Computed values

LaAlWO6 (P312)
functional: DFT (PBEsol)
remark: without LO-TO splitting
highest optical phonon frequency at Γ: 804 1/cm

Si (Ia-3), at 8 GPa
functional: GFN1-xTB (tight binding)
remark: without LO-TO splitting
highest optical phonon frequency at Γ: 476 1/cm
experimental value: Si (diamond, Fd-3m) at ambient pressure: highest zone-centre phonon 520.2 cm⁻¹ (single crystal, 298 K, Raman scattering)

RhMoZrHf (F-43m)
functional: PET-OMat-S (machine-learned potential)
remark: without LO-TO splitting
highest optical phonon frequency at Γ: 186 1/cm

SbPO₄ (antimony(III) phosphate) (Cmcm)
functional: SevenNet-l3i5 (machine-learned potential)
remark: without LO-TO splitting
highest optical phonon frequency at Γ: 980 1/cm
experimental value: SbPO4 (monoclinic layered, P21/m): highest zone-centre phonon 1053 cm⁻¹ (powder, 300 K, Raman scattering)

ordered Be₂Zr₀.₅Ti₀.₅ (Immm), +0.5% (001) biaxial strain
functional: hybrid DFT (HSE06)
remark: without LO-TO splitting
highest optical phonon frequency at Γ: 626 1/cm

Fe₂WZr (P4/mmm)
functional: DFT (r2SCAN)
remark: without LO-TO splitting
highest optical phonon frequency at Γ: 229 1/cm

Ca₂SnO₄ (calcium orthostannate) (Pbam)
functional: PET-MAD-S 1.6 (machine-learned potential)
remark: without LO-TO splitting
highest optical phonon frequency at Γ: 609 1/cm

AlIn₅As₆ (P3m1), uniaxially strained by -1.5% along [1-100]
functional: PET-MAD-S 1.6+D3(BJ) (machine-learned potential)
remark: without LO-TO splitting
highest optical phonon frequency at Γ: 370 1/cm

SrMgPO4F (C2/c)
functional: SevenNet-0+D3(BJ) (machine-learned potential)
remark: without LO-TO splitting
highest optical phonon frequency at Γ: 1013 1/cm

ZnPbSeTe (R3m), cell parameters taken from HgZnSeTe
functional: SevenNet-l3i5+D3(BJ) (machine-learned potential)
remark: without LO-TO splitting
highest optical phonon frequency at Γ: 235 1/cm

Ti (P6/mmm), +1.5% uniaxial strain along [0001]
functional: DFT (r2SCAN)
remark: without LO-TO splitting
highest optical phonon frequency at Γ: 230 1/cm

RuScSr₂O₆ (Fm-3m)
functional: HSEsol
remark: not the ground state; without LO-TO splitting
highest optical phonon frequency at Γ: 873 1/cm

NbGaBa₂O₆ (Fm-3m), -3% (111) biaxial strain
functional: DFT (r2SCAN)
remark: without LO-TO splitting
highest optical phonon frequency at Γ: 817 1/cm

cubic strontium fluoride, strained +4.5% in shear between [001] and [110]
functional: DFT (r2SCAN)
remark: without LO-TO splitting
highest optical phonon frequency at Γ: 295 1/cm
experimental value: unstrained SrF2 (fluorite, Fm-3m): highest zone-centre phonon 383 cm⁻¹ (300 K)

Ga₃Y₆Mg₂Si (I4mm), biaxially strained by -2.4% in the (001) plane, cell otherwise fixed
functional: MACE-MPA-0 (machine-learned potential)
remark: without LO-TO splitting
highest optical phonon frequency at Γ: 227 1/cm

Zn2Mg2SeTe3 (R3m), +2% uniaxial strain along [11-20]
functional: PET-MAD-S 1.6 (machine-learned potential)
remark: without LO-TO splitting
highest optical phonon frequency at Γ: 295 1/cm

Al₂SrP₂ (P6₃/mmc)
functional: DFT (PBEsol)
remark: without LO-TO splitting
highest optical phonon frequency at Γ: 431 1/cm

Ca2AgSi (Fm-3m)
functional: DFT (r2SCAN)
remark: without LO-TO splitting
highest optical phonon frequency at Γ: 218 1/cm

Ga₃InP₂Sb₂ (Amm2), cell parameters taken from InGa₃P₂As₂
functional: hybrid DFT (HSE06)
remark: without LO-TO splitting
highest optical phonon frequency at Γ: 378 1/cm

TiZn (P4/nmm)
functional: DFT (r2SCAN)
remark: without LO-TO splitting
highest optical phonon frequency at Γ: 277 1/cm

AgTiZr (I4mm), uniaxially strained by -1% along [100]
functional: EAM (force field)
remark: without LO-TO splitting
highest optical phonon frequency at Γ: 221 1/cm

Bi₄Mg₄Rb₂KCs (I4mm)
functional: DFT (PBEsol)
remark: without LO-TO splitting
highest optical phonon frequency at Γ: 242 1/cm

SbTaO₄ (I4₁/a)
functional: DFT (r2SCAN)
remark: without LO-TO splitting
highest optical phonon frequency at Γ: 790 1/cm

ZnCaRb₂F₆ (Fm-3m)
functional: DFT (r2SCAN)
remark: without LO-TO splitting
highest optical phonon frequency at Γ: 497 1/cm

HgTe (mercuric telluride) (F-43m), uniaxially strained by -1% along [110]
functional: DFT (r2SCAN)
remark: without LO-TO splitting
highest optical phonon frequency at Γ: 102 1/cm
experimental value: HgTe (zinc blende, F-43m): highest zone-centre phonon 116 cm⁻¹ (film, 1.5 K, resonant Raman scattering)

Ir2FeNi (I-4m2)
functional: DFT (r2SCAN)
remark: without LO-TO splitting
highest optical phonon frequency at Γ: 223 1/cm

IrV (Pmma)
functional: PET-OMAD-S (machine-learned potential)
remark: without LO-TO splitting
highest optical phonon frequency at Γ: 258 1/cm

Zn₃LiBa₄Ge₄ (I-42m)
functional: DFT (r2SCAN)
remark: without LO-TO splitting
highest optical phonon frequency at Γ: 350 1/cm

CdCaSrTeO₆ (Cm)
functional: MACE-MPA-0+D3(BJ) (machine-learned potential)
remark: without LO-TO splitting
highest optical phonon frequency at Γ: 700 1/cm

hcp iron, +0.75% (11-20) biaxial strain
functional: EAM (force field)
remark: without LO-TO splitting
highest optical phonon frequency at Γ: 208 1/cm

B19 TiAu (Pmma), -3% biaxial strain in the (100) plane
functional: hybrid DFT (HSE06)
remark: without LO-TO splitting
highest optical phonon frequency at Γ: 252 1/cm

Al₂InSc₂N₅ (R-3m), -2.4% (0001) biaxial strain
functional: DFT (r2SCAN)
remark: without LO-TO splitting
highest optical phonon frequency at Γ: 768 1/cm